Computed values

A 2D sheet of orthorhombic GeSe (3-layer-thick film) was studied in HSE06@PBE, where its calculated Eg (direct) equals 1.405 eV. Measurements on GeSe (Pnma) find a smallest direct gap of 1.52 eV (nanostructure, 4 layers, diffuse reflectance). Within PBE+D3(BJ), Ba2S3(110) surface (space group I4_1md, tetragonal) (6.5-Å-thick slab) (remark: doubtful: it includes the strain energy of another functional's geometry) is found to have a surface energy of 0.61 J m-2. Al2In3P5 (space group Imm2, orthorhombic) was studied in SevenNet-0 (machine-learned potential), where its transverse acoustic velocity vT in polycrystalline form equals 2.801 km s⁻¹ and its elastic Debye temperature θD equals 323.3 K. beta-CsCl(001) surface (13.8-Å-thick slab) was studied in DFT (PBE), where its E_vac − E_CBM equals 1.05 eV. Within PBE+D3(BJ), a 2D sheet of GaInSe2 (space group P3m1, trigonal) (3-layer-thick film) (remark: doubtful) is found to have an ionisation energy of 5.30 eV. Within hybrid DFT (HSE06), Al8AsP3Sb4 (space group I-4m2, tetragonal) is found to have a calculated band-gap energy of 1.29 eV. Titanium on the niobium site in Nb2TaC3 (space group P-3m1, trigonal) (1 out of 8) was studied in DFT (PBE) (remark: doubtful: it includes the strain energy of another functional's geometry), where its ΔE_sub equals -0.72 eV. C54 TiSi2(100) surface (4.8-Å-thick slab) was studied in DFT (PBE), where its DOS within ~0.2 eV of EF equals 0.607 states/eV per atom. The (110) surface of zinc-blende CdTe (space group F-43m) (11.7 Å film) was studied in PBEsol+D3(BJ), where its E_vac − E_CBM equals 3.97 eV. Measurements on CdTe (zinc blende, F-43m) find an electron affinity of 4.28 eV (300 K). Cu5Ni2(11-20) surface (space group R-3m, rhombohedral) (6.3-Å-thick slab) was studied in EAM (force field), where its surface energy equals 2.48 J m-2. Within DFT (PBEsol), the (100) surface of NdAu2Si2 (space group I4/mmm) (4.3 Å film) (remark: not the ground state) is found to have a mean nearest-neighbour (NN) spacing of 2.608 Å, a geometric slab thickness excluding atomic radii of 2.190 Å and a minimum nearest-neighbour distance of 2.485 Å. Within hybrid DFT (HSE06), a 2D sheet of Al2SeS is found to have an ionisation energy of 6.59 eV.